First-principles data

Formula, Space group, Theory, Remark, Result, experiment
zinc-blende cadmium(II) selenide, -, HSE, -, calculated least direct gap 1.52 eV, "band gap 1.7 eV (sphalerite, 300 K, direct)"
Ba2Bi2O5, P21/c, HSE, -, calculated least direct gap 3.00 eV; calculated band gap with spin-orbit coupling 2.81 eV, -
Rb2SiP2, Ibam, LAK, -, calculated least direct gap 2.26 eV; calculated band gap with spin-orbit coupling 1.66 eV, -
Sr2BN2Cl, Pnma, HSE, -, calculated least direct gap 4.05 eV, -
zirconium nickel stannide half-Heusler, -, HSE, -, calculated least direct gap 1.23 eV, "smallest direct gap 1.0 eV (half-Heusler, single crystal, optical reflectivity with Kramers-Kronig analysis)"
Sr2OTe, P4/nmm, HSE, -, calculated least direct gap 2.84 eV; density 4.87 g/cm³; energy above competing phases 0 meV/atom, -
Bi2SrSe4, R-3m, HSE, -, calculated least direct gap 1.10 eV; calculated band gap with spin-orbit coupling 0.38 eV, -
TiPN3, C2/c, HSE, -, calculated least direct gap 2.10 eV, -
CdInPS, R3m, HSE, -, calculated least direct gap 1.53 eV, -
Rb2SiCl6, Fm-3m, HSE, -, calculated least direct gap 4.43 eV, -
KLiCdO2, C2/m, HSE, -, calculated least direct gap 2.80 eV, -
Mo3Ni2O8, P6_3mc, HSE, -, calculated least direct gap 2.86 eV; density 6.30 g/cm³, -
orthorhombic yttrium orthochromite, -, HSE, -, calculated least direct gap 4.51 eV; calculated band gap with spin-orbit coupling 4.42 eV, -
WHfO4, C2/m, HSE, -, calculated least direct gap 1.54 eV; calculated band gap with spin-orbit coupling 1.00 eV, -
In2CuPS2, I-4m2, HSE, -, calculated least direct gap 0.98 eV; calculated band gap with spin-orbit coupling 0.98 eV, -
Ti2Fe3Li5O10, P1, HSE, -, calculated least direct gap 1.47 eV, -
Sn3In4O12, P-1, HSE, -, calculated least direct gap 2.87 eV, "Sn3In4O12 (R-3): optical gap 3.5 eV (rough estimate from transmission spectrum, degenerate n-type sputtered film, optical transmission)"
GdCsS4, P4/nbm, HSE, -, calculated least direct gap 2.32 eV; density 4.44 g/cm³; energy above competing phases 11 meV/atom, -
BeSiAsP, Cc, HSE, -, calculated least direct gap 1.69 eV; calculated band gap with spin-orbit coupling 1.64 eV, -
CaPbZr2O6, P1, r2SCANh, -, calculated least direct gap 4.63 eV; density 6.36 g/cm³; energy above competing phases 45 meV/atom, -
Cu2HgSiTe3Se, Cm, HSE, -, calculated least direct gap 0.78 eV; calculated band gap with spin-orbit coupling 0.55 eV, -
TiZn2ON2, Cmc2_1, HSE, -, calculated least direct gap 3.37 eV, -
TmTlTe2, R-3m, HSE06+D3, 4f levels left out, calculated least direct gap 1.88 eV; calculated band gap with spin-orbit coupling 0.60 eV, -
BeCdSi2N4, I-4, HSE, -, calculated least direct gap 4.93 eV, -
monoclinic zinc diphosphide, -, HSE, -, calculated least direct gap 1.44 eV, "band gap 1.6 eV (beta, monoclinic, exciton optical spectroscopy)"
Na2O, Fm-3m, HSE, -, calculated least direct gap 3.54 eV, -
SiAsTe3, R-3, HSE, -, calculated least direct gap 1.15 eV, -
BaCaSi, Pnma, HSE, -, calculated least direct gap 0.66 eV, -
PtSr2H6, Cmce, HSE, -, calculated least direct gap 2.11 eV, -
ZrScNaO4, Pmc2_1, HSE, -, calculated least direct gap 5.49 eV, -
wurtzite-derived MoZn3N4, -, r2SCANh, -, calculated least direct gap 3.49 eV; calculated band gap with spin-orbit coupling 3.21 eV; density 5.99 g/cm³; energy above competing phases -127 meV/atom, -
chalcopyrite CGSe, I-42d, HSE, -, calculated least direct gap 1.36 eV; density 5.46 g/cm³; energy above competing phases -93 meV/atom, "band gap 1.68 eV (chalcopyrite), density 5.56 g/cm³ (chalcopyrite)"